Computed values

anisotropic Eliashberg theory in PBEsol predicts that Ga$_{4}$MgYb [P-6m2] has an anisotropic Eliashberg T$_{c}$ of 0.0 K. HSE06 predicts that TaTiInO$_{6}$ [P4$_{2}$nm] has a magnetic moment per atom of 0.00 μB/atom. perturbation theory for the dielectric response (r2SCAN) predicts that Mg$_{3}$SbBr$_{3}$ [Pm-3m] has a high-frequency dielectric constant ε$_{∞}$ used in the polaron model of 5.17. HSE06 gives NaLuSe2 [R-3m] a theoretical minimum direct band gap of 3.91 eV. r2SCAN predicts that Sr$_{3}$As$_{11}$P$_{3}$ [P1] has a high-frequency dielectric constant ε$_{∞}$ of 9.02. r2SCAN+rVV10, from the Fermi surface gives Rb2Cd3InAs4 [Cm] an average unscreened plasma frequency of 1.83 eV. an optimally tuned hybrid (PBE-based, with a spin-orbit correction) predicts that LiInGeTe4 [I-4] has a theoretical band gap indirectness (E$_{dir}$ − E$_{g}$) from the optimally tuned hybrid of 0.42 eV. phonons at Γ and the response to a field (r2SCAN+rVV10) gives LuSI [R-3m] (temperature: 300, carriers: holes, doping: 19) a DC dielectric constant specified in the AMSET settings of 9.3 and an effective POP energy of 22 meV. HSE06 predicts that monteponite (cadmium(II) oxide) has a theoretical minimum direct band gap of 2.27 eV, a mass density of 8.18 g/cm^3 and an energy relative to the most stable decomposition products of -302 meV atom⁻¹. In experiments on it, the smallest direct gap is 2.3 eV (rocksalt, optical band gap) and the density is 8.2386 g/cm³ (monteponite, X-ray). r2SCAN gives rhombohedral Ni<sub>3</sub>ZnInS<sub>2</sub> [R-3m, #166] a magnetic moment per atom of 0.00 μB/atom. r2SCAN predicts that elpasolite Cs2KAlF6 [Fm-3m] has an average volume per atom of 17.4 Å3/atom. r2SCAN predicts that ThZnN$_{2}$ [Cmcm] has an average volume per atom of 13.7 Å3/atom. HSE06 gives AgLi$_{5}$As$_{2}$ [P-6m2] a magnetic moment per atom of 0.00 μB/atom. linear response in PBEsol predicts that PdHgCd2 [I4/mmm] has a total EPC strength of 0.36. r2SCAN gives CaMn2Bi2 [P21/m] a largest local moment of 4.36 μB, a saturation magnetization of 0.00 T and an energy of the lowest non-ferromagnetic order relative to the ferromagnetic state of -127 meV per magnetic atom. In the lab, CaMn2Bi2 (trigonal CaAl2Si2-type, P-3m1) shows an ordered moment of 3.85 μB (for Mn, neutron diffraction). r2SCAN+D4 gives SbOCl (antimonyl chloride) [C2/m] a mass density of 4.37 g/cm^3 and an energy relative to the most stable decomposition products of 9 meV atom⁻¹. In experiments on SbOCl (P21/c), the density is 4.31 g/cm³.